Simulation summary

Task: estimate the r2SCAN result for orthorhombic ordered Zr₀.₅Ti₀.₅O₂ (Pmmm, No. 47).
Answer: V/N 11.7 Å3/atom

Task: estimate the PBEsol result for tetragonal Ni₂CeGe₂ (I4/mmm, No. 139).
Answer: V/N 16.1 Å3/atom

Q: What does LDA give for Fe2CoNi (P4/mmm)?
A: The V/N is 10.6 Å3/atom.

Q: What does SevenNet-l3i5 (machine-learned potential) give for hexagonal Ga₂InAu₂ (P6₃/mmc, No. 194)?
A: The V/N is 21.3 Å3/atom.

Task: estimate the PET-OMat-S (machine-learned potential) result for SnGe (Imm2).
Answer: V/N 30.0 Å3/atom

Task: estimate the SevenNet-l3i5+D3(BJ) (machine-learned potential) result for rhombohedral Ba₂PCl (R-3m, No. 166).
Answer: V/N 34.6 Å3/atom
In experiments on Ba2PCl (R-3m), the volume is 35.15 Å³/atom (diffraction).

Task: estimate the PET-OMat-S (machine-learned potential) result for chromatite (CrCaO₄).
Answer: V/N 14.2 Å3/atom
When CrCaO4 (I41/amd) is measured, the volume is 13.89 Å³/atom (diffraction).

Task: estimate the PBE+D3(BJ) result for 3R-WSe₂ (R3m, No. 160).
Answer: V/N 19.9 Å3/atom
In the lab, WSe2 (P63/mmc) shows a volume of 20.15 Å³/atom (diffraction).

Q: What does PBEsol give for monoclinic ordered ZnSn₀.₅Ge₀.₅N₂ (Pc, No. 7)?
A: The V/N is 12.3 Å3/atom.

Q: What does PBE give for zinc blende ZnS?
A: The V/N is 20.1 Å3/atom.
Measurements on it find a volume of 19.78 Å³/atom (diffraction).

Task: estimate the PET-OMat-S+D3(BJ) (machine-learned potential) result for CuPt-ordered Ga₀.₅Al₀.₅As.
Answer: V/N 22.9 Å3/atom

Task: estimate the PET-OMat-S (machine-learned potential) result for orthorhombic Nb₂Ti₂HfC₂N₃ (Imm2, No. 44).
Answer: V/N 10.9 Å3/atom

Task: estimate the PBE result for WC-type TaN.
Answer: V/N 10.8 Å3/atom
When it is measured, the volume is 10.78 Å³/atom (diffraction).

Q: What does SevenNet-l3i5 (machine-learned potential) give for hexagonal Rh₂Ni₃Y (P6/mmm, No. 191)?
A: The V/N is 15.4 Å3/atom.

Task: estimate the r2SCAN result for cubic Au (Fm-3m, No. 225).
Answer: V/N 17.6 Å3/atom
As measured, Au (Fm-3m) has a volume of 16.96 Å³/atom (diffraction).

Q: What does PBE+D3 give for Ga2TeSe (P3m1)?
A: The V/N is 28.3 Å3/atom.